First-principles data

Formula & Space group & Case & Theory & Remark & Result & lab value \\
\hline
MgTiGa$_2$ & No. 123 & +0.8% uniaxial deformation along [001] & HSE & - & volume per atom 16.3 A^3/atom & - \\
HfSnSe$_2$Te$_2$ & No. 164 & - & r²SCAN+rVV10 & - & lowest Γ-point phonon frequency excluding acoustic modes (imaginary reported as negative) 15.97 1/cm & - \\
Au$_2$GeTe$_3$ & No. 36 & - & rVV10 & - & average DOS within approximately ±0.4 eV of the Fermi level 0.456 states/eV per atom & - \\
HfZrPt$_2$Ga$_4$ & No. 38 & - & HSE & - & polycrystalline P-wave velocity 4.658 km s⁻¹; transverse elastic wave velocity in the polycrystal 2.472 km s⁻¹; θ$_D$ from the mean sound velocity 321.6 K & - \\
SrPdGe$_3$ & No. 42 & - & OFR2 & - & computed bandgap energy 0.00 eV & SrPdGe3 (BaNiSn3 type, I4mm): band gap = 0 eV (a metal, no gap) \\
BaSr$_2$CaO$_4$ & No. 123 & - & GGA-PBEsol & - & m$_h$* (harmonic average over directions) 0.810 m_e; isotropic shear modulus μ (Hill approximation) 53.72 GPa; E$_{Hill}$ 134.8 GPa; highest Γ-point phonon frequency of the simulation cell 331.9 1/cm; Hill-averaged Poisson ratio 0.255; polycrystalline P-wave velocity 5.699 km s⁻¹ & - \\
ScLa$_2$Y & No. 119 & - & GGA-PBEsol & - & basal-plane ρλ 9.939 10⁻¹⁶ Ω m²; c-axis resistivity–mean free path product 13.46 10⁻¹⁶ Ω m²; Hill-averaged Poisson ratio 0.323 & - \\
Zr$_2$RuZn & No. 123 & - & SCAN+rVV10 & - & average DOS within approximately ±0.2 eV of the Fermi level 0.378 states/eV per atom & - \\
Ta$_2$VN$_3$ & No. 190 & - & HSE & doubtful: it includes the strain energy of another functional's geometry & E$_f$ -1.20 eV/atom & - \\
BAl$_3$Sb$_4$ & No. 160 & - & TASK & - & average DOS within approximately ±0.2 eV of the Fermi level 0.020 states/eV per atom & - \\
Cd$_3$ZnSe$_2$Te$_2$ & No. 38 & - & MN15-L & - & effective mass of electrons 0.10 m_e & - \\
HfCuSn & No. 216 & - & vdW-DF3-opt1 & - & average DOS within approximately ±0.2 eV of the Fermi level 0.501 states/eV per atom; mean carrier speed at the Fermi energy 5.618 10⁵ m/s & - \\
HfZrN2O & I4mm & - & GGA-PBEsol & - & lowest Γ-point phonon frequency excluding acoustic modes (imaginary reported as negative) 168.8 1/cm; ε$_∞$ (isotropic average) 5.703; mean κ$_{lat}$ (T = 300 K) 21.71 W/mK; directionally averaged lattice thermal conductivity at 300 K without isotope scattering 21.85 W/mK; n$_∞$ (orientational average) 2.388 & - \\
CuAgIn$_2$S$_4$ & No. 82 & - & revPBE0 & - & computed E$_g$ (direct) 2.051 eV & - \\
C54 TiGe2 & Fddd & -1% uniaxial strain along [001] & r²SCAN & - & lattice parameter a 5.062 Å; cell parameter along the b axis 8.638 Å; lattice constant c 8.645 Å; mass density 6.787 g/cm3; average nearest-neighbor distance 2.600 Å; shortest center-to-vertex distance in the Ti coordination polyhedron 2.600 Å & TiGe2 (Fddd): a = 8.618, b = 5.037, c = 8.796 Å (powder XRD, on the paper's own axes); unstrained TiGe2 (TiSi2 type, Fddd): density = 6.69 g/cm³ (X-ray) \\
Ba$_2$ZnH$_6$ & No. 164 & +2.4% (0001) biaxial strain, out-of-plane dimension fixed & GGA-PBEsol & - & energy relative to the unstrained structure 5.525 meV per atom; direction-averaged in-plane stress σ$_{ip}$ (positive for tension) 2.747 GPa & - \\